Computed values

Q: What does DD-RSH-CAM give for Ba<sub>2</sub>BiI (space group #166)?
A: The computed min. direct gap is 1.762 eV.

Q: What does PBEsol give for TiMnIrCu (space group #131)?
A: The electronic density of states near the Fermi level (within about 0.2 eV) is 0.660 states/eV per atom, the spin polarisation near the Fermi level is -35.36 %, the Voigt–Reuss–Hill shear modulus is 88.92 GPa, the Hill-averaged Young's modulus is 230.6 GPa, the C<sub>11</sub> is 239.9 GPa and the C<sub>12</sub> is 134.0 GPa.

Q: What does PBEsol give for LiScBi<sub>2</sub>O<sub>6</sub> (space group #146)?
A: The hole effective mass m<sub>h</sub>* harmonically averaged over directions is 2.022 m_e, the Voigt–Reuss–Hill shear modulus is 35.87 GPa, the Hill-averaged Young's modulus is 88.48 GPa, the C<sub>11</sub> is 182.1 GPa and the C<sub>12</sub> is 82.21 GPa.

Task: estimate the r2SCAN result for Zr<sub>2</sub>CrAg (space group #123).
Answer: lattice parameter a 3.223 angstrom, cell parameter along the c axis 7.146 angstrom, crystallographic density D<sub>x</sub> 7.657 g/cm3 and mean NN distance 2.828 angstrom

Task: estimate the r2SCAN result for YBiO<sub>2</sub>Se (space group #63) (-1.2% biaxial strain in the (100) plane).
Answer: electron effective mass 0.57 m_e

Task: estimate the HSE06 result for InGaP<sub>2</sub> (space group #156) (+3% biaxial strain in the (0001) plane).
Answer: volume 24.0 A^3/atom

Q: What does r2SCAN give for Y<sub>2</sub>Ni<sub>3</sub>MnGe<sub>4</sub> (space group #115) (-2.4% biaxial strain in the (001) plane)?
A: The out-of-plane strain ε<sub>⊥</sub> for the (001) orientation is 2.856 %.

Task: estimate the B1WC result for MgMn<sub>4</sub>Se<sub>2</sub>Te<sub>3</sub> (space group #119) (spins ferromagnetic).
Answer: total magnetic moment per atom 2.00 Bohr magnetons per atom

Task: estimate the r2SCAN+D3(BJ) result for Hf2Br5Cl (space group Amm2).
Answer: crystallographic density D<sub>x</sub> 5.471 g/cm3, mean NN distance 2.621 angstrom, lattice parameter a 6.132 angstrom, b-axis length 11.73 angstrom, cell parameter along the c axis 6.684 angstrom and mean bond length between the Hf site and its 8 nearest neighbours 2.751 angstrom

Q: What does GW (G₀W₀@PBE) give for AlBN2 (space group P3m1) (+1.5% biaxial strain in the (0001) plane)?
A: The computed band-gap energy is 5.77 eV.

Q: What does r2SCAN give for Y<sub>3</sub>Ta<sub>2</sub>N<sub>5</sub>O<sub>2</sub> (space group #139) (at 10 GPa)?
A: The volume is 12.7 A^3/atom.

Task: estimate the mBEEF result for MoZr<sub>2</sub>TiN<sub>2</sub> (space group #38).
Answer: volume 13.9 A^3/atom

Task: estimate the HISS result for rhombohedral BiFeO<sub>3</sub> (space group #161) (remark: doubtful: the k-points may have missed a band edge, or a crossing of bands).
Answer: computed band-gap energy 4.26 eV

Q: What does r2SCAN give for In3BN2P2 (space group P3m1)?
A: The ΔE<sub>f</sub> is -0.05 eV/atom.

Measurements on unstrained C16H4Cl4N4 (P-1) find a volume of 12.89 Å³/atom (296 K, diffraction).
Task: estimate the r2SCAN+D3(BJ) result for C16H4Cl4N4 (space group P-1) (+1% biaxial strain in the (010) plane).
Answer: volume 12.6 A^3/atom

Task: estimate the r2SCAN result for a nanosheet of YI<sub>3</sub>.
Answer: E<sub>vac</sub> − E<sub>CBM</sub> 3.65 eV

Q: What does MACE-MPA-0 (machine-learned potential) give for RuCo<sub>4</sub>Ni<sub>3</sub> (space group #47)?
A: The Voigt–Reuss–Hill shear modulus is 117.7 GPa, the Hill-averaged Young's modulus is 300.3 GPa, the ν (Hill average) is 0.276, the polycrystalline longitudinal elastic wave velocity v<sub>l</sub> is 6.377 km s⁻¹, the S-wave velocity of the polycrystalline material is 3.550 km s⁻¹ and the Debye temperature derived from elastic moduli is 523.0 K.

Task: estimate the PBEsol result for LaAlSe<sub>3</sub> (space group #221).
Answer: ν (Hill average) 0.286, polycrystalline longitudinal elastic wave velocity v<sub>l</sub> 4.635 km s⁻¹, S-wave velocity of the polycrystalline material 2.538 km s⁻¹ and Debye temperature derived from elastic moduli 295.2 K

Q: What does r2SCAN give for KNaPH (space group #156) (+3% uniaxial strain along [11-20], other dimensions held)?
A: The electron effective mass is 0.30 m_e.

Task: estimate the r2SCAN result for Ge<sub>3</sub>Si<sub>2</sub>C (space group #8) (at 12 GPa).
Answer: volume 16.0 A^3/atom

Q: What does HSE06 give for B<sub>5</sub>P<sub>2</sub>AsSb<sub>2</sub> (space group #160) (R3m order with 0% unlike pairs)?
A: The E − E(R3m order, 25% unlike pairs) is 1.504 meV per atom.

Q: What does MACE-MPA-0 (machine-learned potential) give for W<sub>2</sub>Ru<sub>2</sub>Cu<sub>3</sub>Ni (space group #8)?
A: The Voigt–Reuss–Hill shear modulus is 85.69 GPa, the Hill-averaged Young's modulus is 230.5 GPa, the max. Γ phonon freq. (computed cell) is 243.7 cm^-1, the energy relative to the ordered Fmmm structure is -5.103 meV per atom, the ν (Hill average) is 0.345 and the polycrystalline longitudinal elastic wave velocity v<sub>l</sub> is 5.316 km s⁻¹.

Q: What does PBEsol+DMFT give for Ca<sub>2</sub>Co<sub>2</sub>Cu (space group #71)?
A: The computed band-gap energy is 0.00 eV.

Task: estimate the BEEF-vdW result for YSc<sub>4</sub>Ir<sub>5</sub> (space group #123) (+2.4% biaxial strain in the (001) plane).
Answer: computed band-gap energy 0.00 eV